DFT results

tetragonal CuPdN2 (I-42d) was studied in PET-OMat-S (machine-learned potential), where its volume equals 12.0 Å³ per atom.
Within rigid-ion Morse (force field), Ba2Sc2O5 (P4/mmm) (at 3 GPa) is found to have a volume of 15.5 Å³ per atom.
Within r²SCAN-L, tetragonal YNbO4 is found to have a volume of 12.4 Å³ per atom. In the lab, YNbO4 (C2/c) shows a volume of 12.22 Å³/atom (diffraction).
Within r²SCAN+D3(BJ), triclinic C10H12N2O8S2 (P-1) ((001) plane strained biaxially by -2%) is found to have a volume of 9.9 Å³ per atom. Experiment gives unstrained C10H12N2O8S2 (P-1) a volume of 10.53 Å³/atom (diffraction).
Within HSE06 hybrid DFT, PbSi8C (R3m) is found to have a volume of 19.6 Å³ per atom.
Within r²SCAN+D3(BJ), simple cubic P is found to have a volume of 14.1 Å³ per atom. Measurements on P (Cmce) find a volume of 19.03 Å³/atom (293 K, diffraction).
Within DFT (PBEsol), Al4NP2As (P3m1) (at 7.5 GPa) is found to have a volume of 17.1 Å³ per atom.
Within r2SCAN meta-GGA, tetragonal Au2ScAsSe4 (I-4) is found to have a volume of 27.1 Å³ per atom.